Lattice constant c, by material and method

ZrGeO4 (I41/amd). Calculations give 6.275 Å with DFT-r2SCAN, 6.257 Å with DFT-HSE06 and 6.262 Å with DFT-PBEsol. Experiment gives 6.265 Å (powder, X-ray diffraction).

CsAuBr2I (I4/mmm). Calculations give 12.04 Å with DFT-r2SCAN. In the lab it is 11.407 Å (tetragonal distorted perovskite, powder X-ray diffraction).

α-GeTe (R3m). Calculations give 12.87 Å with BLYP, 11.03 Å with DFT-r2SCAN, 11.54 Å with BEEF-vdW, 10.43 Å with MS2 and 10.38 Å with DFT (LDA). Experiment gives 10.672 Å (polycrystal, 295 K, XRD) and 10.677 Å (powder XRD).

1T-RhTe2. Calculations give 5.265 Å with PBE+D3(BJ), 5.471 Å with DFT-PBE, 5.554 Å with rVV10, 5.409 Å with rev-vdW-DF2 and 5.296 Å with DFT-PBEsol. Measurements give 5.41 Å (CdI2 type, high-temperature form, quenched from 1200 C, X-ray diffraction).

RbCeTe2 (R-3m). Calculations give 25.17 Å with DFT-PBEsol. Experiment gives 25.336 Å (single crystal, single-crystal X-ray diffraction).

NpOI (P4/nmm). Calculations give 9.047 Å with rev-vdW-DF2 and 9.076 Å with rVV10. In the lab it is 9.193 Å (diffraction).

KLaS2 (R-3m). Calculations give 22.04 Å with DFT-HSE06, 21.95 Å with DFT-r2SCAN and 21.7 Å with DFT-PBEsol. Measurements give 21.929 Å (X-ray diffraction) and 21.895 Å (NaFeO2 type).

Chevrel-phase YMo6S8 (R-3). Calculations give 11.32 Å with DFT-r2SCAN. Experiment gives 11.25 Å (rhombohedral, hexagonal axes).

Cu2FeGeSe4 (I-42m). Calculations give 11.01 Å with DFT-r2SCAN. Experiment gives 11.056 Å (tetragonal), 11.072 Å (stannite, 300 K) and 11.03 Å (tetragonal).

NaBaP (P-62m). Calculations give 4.63 Å with DFT-PBEsol. In the lab it is 4.676 Å (diffraction).

K3NiO2 (P41212). Calculations give 13.74 Å with DFT-r2SCAN and 13.98 Å with DFT-HSE06. Measurements give 14.062 Å (303 K, powder X-ray diffraction) and 14.052 Å (X-ray powder diffraction).

melilite-type Sr2ZnGe2OS6. Calculations give 6.22 Å with DFT-HSE06 and 6.204 Å with DFT-r2SCAN. Experiment gives 6.184 Å (tetragonal), 6.181 Å (single crystal, 296 K, single-crystal X-ray diffraction) and 6.172 Å (tetragonal).

TlSe-type TlInTe2 (I4/mcm). Calculations give 7.134 Å with DFT-PBEsol and 7.021 Å with DFT (LDA). Measurements give 7.189 Å (tetragonal TlSe-type (B37), powder, X-ray diffraction), 7.181 Å and 7.186 Å (diffraction).

Pb2BO3Br (P321). Calculations give 6.767 Å with DFT-r2SCAN. Experiment gives 6.733 Å.

GeP3 (R-3m). Calculations give 9.502 Å with DFT-PBEsol. Measurements give 9.986 Å (SnP3 type, high-pressure phase, hexagonal axes) and 9.932 Å (diffraction).

BaMg4Si3 (P4/mmm). Calculations give 8.539 Å with DFT-PBEsol and 8.605 Å with DFT-PBE. In the lab it is 8.615 Å (293 K, diffraction).